Computed values

## ScVB4 (space group P6/mmm)
GGA-PBEsol results
volume: 8.6 Å³ per atom

## Gd₈Ga₇AlO₂₄ (space group #2)
r²SCAN results
volume: 11.1 Å³ per atom

## G-phase Hf₆Co₁₆Ge₇
r²SCAN results
volume: 13.1 Å³ per atom

## Ag₂Al₂TeS₃ (space group #5)
HSE results
volume: 23.5 Å³ per atom

## FeNi₈ (space group #12)
r²SCAN results
volume: 10.7 Å³ per atom

## Y3VO6 (space group Ia-3)
r2SCAN+U results
volume: 13.7 Å³ per atom

## BaSrFe₄O₈ (space group #162)
r2SCAN+U results
volume: 14.9 Å³ per atom
measured: volume 14.88 Å³/atom (diffraction)

## Sr₂AuSb (space group #225)
r²SCAN results
volume: 30.7 Å³ per atom

## Hf₄VN₄ (space group #87)
r²SCAN results
volume: 12.3 Å³ per atom

## GaSiO3 (space group I41/a)
r²SCAN results
volume: 15.8 Å³ per atom

## NiTiTe₂ (space group #53)
r2SCAN+rVV10 results
volume: 22.7 Å³ per atom

## yttrium metaborate (space group #5)
r²SCAN results
volume: 11.8 Å³ per atom

## MgRu₂Si (space group #225)
r²SCAN results
volume: 13.2 Å³ per atom

## MgCd3S4 (space group P-43m)
r²SCAN results
volume: 24.6 Å³ per atom

## Bi₁₂MnIn₃O₂₈ (space group #1)
r2SCANh results
volume: 14.3 Å³ per atom

## V₆₄NiAl₃₁C₃₂ (space group #187)
GGA-PBEsol results
volume: 11.7 Å³ per atom

## Ge₃TeSe₂ (space group #36)
r2SCAN+rVV10 results
volume: 25.5 Å³ per atom

## CdGa4Bi4S (space group R3m)
r2SCAN+rVV10 results
volume: 30.2 Å³ per atom

## RbCuSe₄ (space group #19)
r²SCAN results
volume: 27.9 Å³ per atom

## MoAl₃₅As₁₈P₁₈ (space group #6)
r2SCANh results
volume: 21.6 Å³ per atom

## ordered V₅Ge₁.₅Si₁.₅ (space group #42)
r²SCAN results
volume: 13.4 Å³ per atom

## wurtzite zinc sulphide (space group #186)
HSE results
volume: 20.0 Å³ per atom
measured: volume 19.81 Å³/atom (diffraction)

## Hf6Ni7Ga16 (space group Fm-3m)
r²SCAN results
volume: 14.7 Å³ per atom

## Nb₅N₆ (space group #193)
r²SCAN results
volume: 11.1 Å³ per atom
measured: volume 11.02 Å³/atom (diffraction)

## KYTe₂ (space group #166)
r2SCAN+rVV10 results
volume: 35.0 Å³ per atom

## Ti₁₆B (space group #164), spin polarisation off
r²SCAN results
volume: 16.9 Å³ per atom

## La₂NiOsO₆ (space group #148)
r²SCAN results
volume: 12.3 Å³ per atom

## HoAu₂Zn₉ (space group #141)
r²SCAN results
volume: 16.0 Å³ per atom

## ScAl3N4 (space group Cm)
r²SCAN results
volume: 11.3 Å³ per atom

## TlHgSe (space group #14)
r²SCAN results
volume: 31.5 Å³ per atom

## Ca₃Pt₂ (space group #148)
r2SCAN+rVV10 results
volume: 24.6 Å³ per atom

## LaPdSn (space group #62)
r2SCAN+rVV10 results
volume: 24.2 Å³ per atom